Computed values

Compound & Space group & System & Theory & Theoretical band gap [eV] & experiment \\
\hline
GaAl4As5 (gallium aluminum arsenide) & Imm2 & - & HSE06@PBE & 2.10 & - \\
α-quartz SiO2 & P3221 & - & LAK & 6.36 & band gap 9.0 eV (quartz, approximate) \\
Hf2ZrS6 (hafnium zirconium sulfide) & P-31m & - & PBE & 0.75 & - \\
Sr2Pt3O8 (strontium platinum oxide) & R-3m & - & WC & 0.46 & - \\
TiAgTlCsF6 & F-43m & - & r2SCAN & 0.00 & - \\
cubic diamond (carbon) & - & (111) facet, H-capped slab of thickness 8.2 Å & HSE06 & 3.52 & bulk C (diamond, Fd-3m): band gap 5.4 eV (300 K) \\
GaAlN2 & P3m1 & (11-20) surface, 9.5 Å film & HSE06@PBE & 3.49 & - \\
skippenite (Bi2Se2Te) & R-3m & two-dimensional crystal, 2-layer-thick film & HSE06@PBE & 1.30 & bulk Bi2Se2Te (alloy, R-3m): band gap 0.25 eV (ARPES at 10-80 K) \\
SnSiO4 & Cmmm & (010) facet, film thickness 9.8 Å & RPBE & 1.30 & - \\
vacancy-ordered double perovskite cesium hexachloroplumbate(IV) & - & - & HSE06@PBE & 2.56 & - \\
ZrTiSe4 (zirconium titanium selenide) & P2/m & two-dimensional crystal, 3-layer-thick film & r²SCAN+D3(BJ) & 0.00 & - \\
Au-In-Sn-Bi compound Au2InSnBi2 & R3m & (11-20) facet, film thickness 7.1 Å & PBE & 0.00 & - \\
TlIn & R-3m & - & LDA (VWN) & 0.00 & TlIn (phase not stated): band gap 0 eV (a metal, no gap) \\
NiAs-type chromium monotelluride & - & (11-20) facet, film thickness 10.1 Å & HSE06 & 0.00 & bulk CrTe (B8_1 (NiAs type), P63/mmc): band gap 0 eV (metallic, no gap) \\
β-gallium selenide & P6_3/mmc & two-dimensional crystal, 3-layer-thick film & HSE06@PBE & 2.00 & GaSe (P63/mmc): band gap 2.3 eV (film, 3 layers, 77 K, scanning tunnelling spectroscopy) \\
indium antimonide & - & (110) facet, film thickness 7.0 Å & r2SCAN & 0.45 & bulk InSb (sphalerite, F-43m): band gap 0.18 eV (at Γ) \\
SnHf2SiO8 & I-4m2 & - & r2SCAN & 4.31 & - \\
NbTaLiNaO6 & R3 & - & HSE06@PBE & 5.11 & - \\
Ti5VC6 (titanium vanadium carbide) & C2/m & (010) facet, film thickness 13.6 Å & PBEsol & 0.00 & - \\
Ga4PSb3 & Cm & - & PBEsol+D3(BJ) & 0.00 & - \\
Ta2AgNaCs4S8 & F222 & - & PBEsol & 2.41 & - \\
Hg2Zn2S2TeSe & Pm & - & PBE+D3 & 0.00 & - \\
bismuth disulfide & C2/m & (001) facet, film thickness 22.0 Å & PW91 & 1.11 & bulk BiS2 (C2/m): optical gap 1.1 eV (at an unstated temperature, by UV-Vis-NIR spectroscopy) \\
Pd-Ga compound Pd2Ga & Pnma & (001) facet, film thickness 3.9 Å & PBEsol & 0.00 & - \\